Compound & Symmetry & Case & Theory & Remark & Result & experimental value \\
\hline
Al3Ga3NSb5 & P3m1, trigonal & - & DFT-PBE & - & electronic density of states near the Fermi level (within about 0.4 eV) 0.159 states/eV per atom & - \\
Mg5SSe2Te2 & Imm2, orthorhombic & - & PET-OMAD-S+D3(BJ) (machine-learned potential) & - & formation energy from the elements -1.05 eV atom⁻¹ & - \\
Ca2F6KRb & Fm-3m, cubic & +3% uniaxial strain along [001] & DFT-PBE & doubtful & m_h* (harmonic average over directions) 3.884 m_e & - \\
In3NAsSb & P3m1 & at 1.5 GPa & DFT-r2SCAN & - & electronic density of states near the Fermi level (within about 0.4 eV) 0.121 states/eV per atom & - \\
CdGeLi2 & Fm-3m, cubic & - & PET-MAD-S 1.6 (machine-learned potential) & - & lowest ω_opt(Γ) (< 0 if imaginary) 84.69 cm^-1 & - \\
O3-sodium cobalt oxide & - & - & DFT-PBEsol & - & m_e* 1.06 m_e & - \\
ordered Sn0.5Si0.5C & P-4m2, tetragonal & -0.8% uniaxial strain along [100] & DFT-PBE & - & m_e* 0.31 m_e & - \\
AlCu2GaSe4 & I-4, tetragonal & -1.5% uniaxial strain along [001] & DFT-PBE & - & m_h* (harmonic average over directions) 0.187 m_e & - \\
rock-salt magnesium sulfide & - & at 2.5 GPa & DFT-PBE & - & average volume per atom 17.3 Å³/atom & MgS (Fm-3m) at ambient pressure: volume = 17.61 Å³/atom (diffraction) \\
Ba2O6TiZr & Fm-3m, cubic & -1% biaxial strain in the (001) plane & PET-OMat-S (machine-learned potential) & - & lowest ω_opt(Γ) (< 0 if imaginary) -64.91 cm^-1 & - \\
ordered NiS0.5Se0.5 & P-6m2, hexagonal & at 3 GPa & SCAN & - & electronic density of states near the Fermi level (within about 0.2 eV) 0.584 states/eV per atom; average electron speed at the Fermi level 3.887 10⁵ m/s & - \\
CoCu2Ni & Cm, monoclinic & - & SevenNet-l3i5 (machine-learned potential) & - & lowest ω_opt(Γ) (< 0 if imaginary) 120.8 cm^-1 & - \\
Mo3Ta2W2 & C2/m, monoclinic & -1.6% biaxial strain in the (001) plane & EAM (force field) & - & average volume per atom 16.0 Å³/atom & - \\
GaMo3SnZr3 & R3, rhombohedral & +0.75% uniaxial strain along [1-100] & DFT-PBEsol & - & calculated energy gap 0.00 eV & - \\
cubic strontium fluoride & Fm-3m, cubic & +2.4% biaxial strain in the (110) plane & MACE-MPA-0 (machine-learned potential) & - & strain energy E_s 6.705 meV per atom; avg. in-plane stress (+ = tension) 2.544 GPa & - \\
CsCl-type nickel monosilicide & - & - & BLYP & - & bulk modulus 158 GPa & NiSi (Pnma): bulk modulus = 165 GPa (powder, 300 K, synchrotron X-ray diffraction in a diamond anvil cell) \\